DFT results

LiSbHf2O6 (I-42m, no. 121) by DFT-PBE → calculated E_g (direct) 1.810 eV
Ti2W (Cmmm, no. 65), same cell size and shape as Hf2W by DFT-r2SCAN → calculated E_g 0.00 eV
SnSi2C3 (Imm2, no. 44) by rVV10 (remark: doubtful: it includes the strain energy of another functional's geometry) → E_form 0.14 eV atom⁻¹
W3TaGeSi7 (Imm2) by DFT-PBEsol → E_form -0.40 eV atom⁻¹
AlB3N2P2 (P3m1, no. 156) by HSE06@PBE → calculated E_g (direct) 1.880 eV
Ruddlesden-Popper Ba2SnO4 (I4/mmm) by DFT-PBEsol → cell volume per atom 16.2 Å³/atom; vs experiment: volume 16.17 Å³/atom (diffraction)
LiAuTaCl6 (R3, no. 146) by rev-vdW-DF2 → unit-cell edge length a 6.422 Å, unit-cell edge length c 17.42 Å, mass density 4.784 g/cc, mean NN distance 2.428 Å
Al2SeS (P-6m2, no. 187) by PBE+D4 → E_form -0.78 eV atom⁻¹
27R-silicon carbide by GFN1-xTB (tight binding) → hole effective mass m_h* harmonically averaged over directions 0.926 m0; vs experiment: SiC (6H, P63mc): hole mass 1 m_e (single overall value)
Pb7SnS4Se4 (Cmmm) by DFT-PBEsol → lowest zone-center optical phonon frequency (negative if imaginary) -89.44 cm-1
copper silver selenide (Cmcm, no. 63), +1.8% [001]/[100] shear strain by DFT-PBEsol → lowest zone-center optical phonon frequency (negative if imaginary) 23.94 cm-1
cubic strontium titanate, Pm-3m starting model by GW (G0W0@PBE) → calculated E_g 3.30 eV; vs experiment: band gap 3.27 eV (perovskite)
Ga2Al2P3As (Amm2, no. 38), uniaxially strained by +2.4% along [010], zero transverse strain by DFT-PBE → lowest zone-center optical phonon frequency (negative if imaginary) 80.46 cm-1, one-third of the trace of the high-frequency dielectric tensor 10.08, long-wavelength refractive index n_∞ averaged over polarisation directions 3.175
zirconium silicate (P2, no. 3) by MACE-MPA-0+D3(BJ) (machine-learned potential) → E_form -3.10 eV atom⁻¹; vs experiment: ZrSiO4 (phase not stated): formation enthalpy -3.5125 eV/atom (298 K)
CaSrHf2O6 (P4/mmm, no. 123) by MACE-MPA-0+D3(BJ) (machine-learned potential) → E_form -3.55 eV atom⁻¹
Li2Co3Ni3C2 (P-4m2, no. 115), same cell size and shape as Mg2Co3Ni3C2 by DFT-PBEsol → net spin moment 0.13 μB per atom
marcasite-type ruthenium diantimonide, under biaxial strain of +2% in the (001) plane by DFT-PBEsol (remark: without LO-TO splitting) → highest-frequency Γ mode without LO–TO splitting 228 cm-1
hexagonal NiSe (P63/mmc) by DFT-PBE → cell volume per atom 15.5 Å³/atom; vs experiment: volume 15.55 Å³/atom (diffraction)
titanium disulfide, sheet, same cell size and shape as TiSe2 by DFT-PBEsol → ionization potential (IP) 5.93 eV
B2 RuAl (Pm-3m), +1.2% biaxial strain in the (001) plane by revTPSS (remark: without LO-TO splitting) → highest-frequency Γ mode without LO–TO splitting 321 cm-1
Al2AsSb (P3m1, no. 156) by DFT-PBEsol (remark: doubtful: the gap is so narrow that the bands may be inverted) → hole effective mass m_h* harmonically averaged over directions 0.220 m0
NbTi3O8 (C222, no. 21), under biaxial strain of -1% in the (001) plane by DFT-PBE → cell volume per atom 12.0 Å³/atom
alumina (C2/m, no. 12), 7.5 GPa by DFT-PBEsol → cell volume per atom 9.1 Å³/atom; vs experiment: Al2O3 (C2/m) at ambient pressure: volume 9.37 Å³/atom (diffraction)
CuAl7 (P-6m2, no. 187) by EAM (force field) → cell volume per atom 16.3 Å³/atom
RuPdGe (P4/nmm, no. 129), under biaxial strain of +1.5% in the (001) plane by DFT-PBE → lattice strain Δd/d_0 of the (001) planes -1.972 %
cobalt (Fm-3m, no. 225) by DFT-r2SCAN → θ_D from elastic constants 521.7 K; vs experiment: Debye temperature 410 K (cubic)
Hf3ZrCN3 (R3m) by PET-OMat-S (machine-learned potential) → lowest zone-center optical phonon frequency (negative if imaginary) 85.93 cm-1
lanthanum stannate (Fd-3m, no. 227), under biaxial strain of -4.5% in the (001) plane by DFT-PBEsol → mass density 7.161 g/cc, mean NN distance 2.112 Å, min. La–1NN distance 2.281 Å, longest La–neighbour distance in the first coordination sphere 2.600 Å, lattice strain Δd/d_0 of the (001) planes 4.162 %
Bi2Te3, sheet by DFT-PBEsol → ionization potential (IP) 5.39 eV
Ga2AlN3 (Cmc21, no. 36), under biaxial strain of -2.4% in the (001) plane by DFT-PBEsol → average electron effective mass 0.24 m0
CdMnGeO4 (Imma, no. 74), +2.4% equibiaxial strain in (001), other strain components zero by DFT-PBEsol → calculated E_g (direct) 0.206 eV
Ge3Hf3N8 (C2) by HSE06@PBE → calculated E_g 2.94 eV